First-principles data

According to PBE, orthorhombic Sc5InN6 (Cmmm, No. 65) (+1.5% shear strain between [100] and [001]) has a calculated band gap of 0.3 eV.
According to PBE+D3(BJ), trigonal Cd2AsBr (P3m1, No. 156) (on the lattice of Cd2AsI) (remark: doubtful) has an elastic constant C13 of 2.99 GPa, an elastic constant C33 of 9.16 GPa and an elastic constant C44 of 3.19 GPa.
According to PET-OMat-S (machine-learned potential), Ag5CuSn2 (Pm) (remark: without LO-TO splitting) has a highest zone-center phonon frequency of 148 cm-1.
At the PBE level, CdMnTe2 (P4/mmm) (remark: not the ground state) shows a density of states within about 0.2 eV of the Fermi level of 0.297 states/eV per atom, a mean Fermi velocity of 5.624 10⁵ m/s, a spin polarisation near the Fermi level of 49.06 %, a shear modulus (Hill average) of 23.38 GPa, a Young's modulus (Hill average) of 60.53 GPa and a largest spin moment on one atom of 4.420 μB.
At the PBEsol level, HfW2TiSi8 (Amm2) (on the lattice of HfZr2TiSi8) shows a mean distance to the nearest neighbour of 2.542 Å and a mean distance from the W site to its 10 nearest neighbours of 2.724 Å.
At the PBE+U level, orthorhombic CdNi2S2O10 (Fddd, No. 70) shows a volume of 11 Å³/atom.
According to LDA, cubic CaVO3 (at 12 GPa) has a density of states within about 0.2 eV of the Fermi level of 0.264 states/eV per atom and a spin polarisation near the Fermi level of 7.59 %.
According to PBE+D3(BJ), monoclinic WTi3S3Se5 (Pm, No. 6) (+2.25% biaxial strain in the (001) plane) has a longest distance from S to its first shell of neighbours of 2.489 Å and a strain normal to the (001) plane of -1.301 %.
According to HSE06@PBE, orthorhombic Mg2TlAlCl8 (Cmmm, No. 65) (at 1 GPa) has a calculated band gap of 2.8 eV.
According to MEAM (force field), orthorhombic MnFe4Co2 (Fmm2, No. 42) has a volume of 12 Å³/atom.
According to PET-OMAD-S (machine-learned potential), GeSn5 (P3m1) (-3% uniaxial strain along [0001]) has a volume of 32 Å³/atom.
At the MACE-MPA-0+D3(BJ) (machine-learned potential) level, trigonal Hf4ZrSe10 (P-3m1, No. 164) shows a shear modulus (Hill average) of 25.31 GPa, a Young's modulus (Hill average) of 59.58 GPa, an elastic constant C11 of 112.7 GPa, an elastic constant C12 of 13.65 GPa, an elastic constant C13 of 5.54 GPa and an elastic constant C33 of 38.81 GPa.
According to MACE-MPA-0 (machine-learned potential), monoclinic MgHg5S3Se3 (Pm, No. 6) has a volume of 28 Å³/atom.
At the PBE+U level, hexagonal Mn2FeGaO5 (P63/mmc, No. 194) shows a formation energy of -1.9 eV/atom.
According to WC, monoclinic ZrTiSi2 (P21/m, No. 11) has a volume of 16 Å³/atom.
At the PET-OMat-S (machine-learned potential) level, orthorhombic In3GaTe2Se2 (F222, No. 22) (at 3 GPa) shows a volume of 27 Å³/atom.
According to PET-OMat-S (machine-learned potential), orthorhombic AlGaPAs (I212121, No. 24) has an energy relative to the P-4m2 order of 0.327 meV/atom.
At the GFN1-xTB (tight binding) level, trigonal Mo4SSe7 (P3m1, No. 156) (-1.5% biaxial strain in the (0001) plane, other dimensions held) (remark: doubtful: it relaxed to a cell whose proportions differ from the given one's by over 8%) shows a calculated smallest direct gap of 0.825 eV.
According to PET-OMat-S (machine-learned potential), SrSi2 (P4132) has a lowest optical phonon at the zone centre (negative if imaginary) of 80.19 cm⁻¹.
According to PBE, tetragonal TiO2 (P42/nmc, No. 137) has a volume of 10 Å³/atom. Experiment gives TiO2 (P42/mnm) a volume of 10.41 Å³/atom (diffraction).
According to PBE, a 2D sheet of SrBi2Te4 (remark: doubtful: it includes the strain energy of another functional's geometry) has a formation energy of -0.6 eV/atom.
According to Stillinger-Weber (force field), Cd7ZnTe8 (P3m1) has a volume of 33 Å³/atom.
At the GFN1-xTB (tight binding) level, trigonal B2NP (P-3m1, No. 164) shows a density of states within about 0.2 eV of the Fermi level of 0.128 states/eV per atom.
At the LDA level, trigonal HfZrS2Se2 (P3m1, No. 156) (+1.2% biaxial strain in the (0001) plane) shows a mean electron effective mass of 0.51 m_e.
At the PBEsol level, monoclinic NaScMn4As4 (C2/m, No. 12) shows a net magnetic moment of 0.7 μB/atom.
At the PBEsol level, wurtzite GaN (+2% biaxial strain in the (0001) plane, other dimensions held) shows a lowest optical phonon at the zone centre (negative if imaginary) of 139.7 cm⁻¹.
At the HSE06+D3(BJ)-ATM level, rhombohedral GeSi4C5 (R3m, No. 160) (on the lattice of SnSi4C5) shows a calculated band gap of 2.1 eV.
According to LDA, rhombohedral ZnGeN2 (R3m, No. 160) has a volume of 11 Å³/atom. Measurements on ZnGeN2 (Pna21) find a volume of 11.40 Å³/atom (diffraction).
According to PBE+D3, tetragonal Ag2IBr (P4/nmm, No. 129) has a volume of 26 Å³/atom.
According to r²SCAN, rhombohedral KYS2 (R-3m, No. 166) (+1.5% uniaxial strain along [11-20]) has a calculated band gap of 2.8 eV. As measured, KYS2 (R-3m) has a band gap of 4.01 eV (doped, band edge in photoluminescence excitation).
At the TPSS level, M'-type YTaO4 (-1% biaxial strain in the (100) plane) shows a hole mass (harmonic mean over directions) of 1.808 m_e.
At the PBEsol level, orthorhombic AuZnGa4 (Pmn21, No. 31) shows a volume of 17 Å³/atom.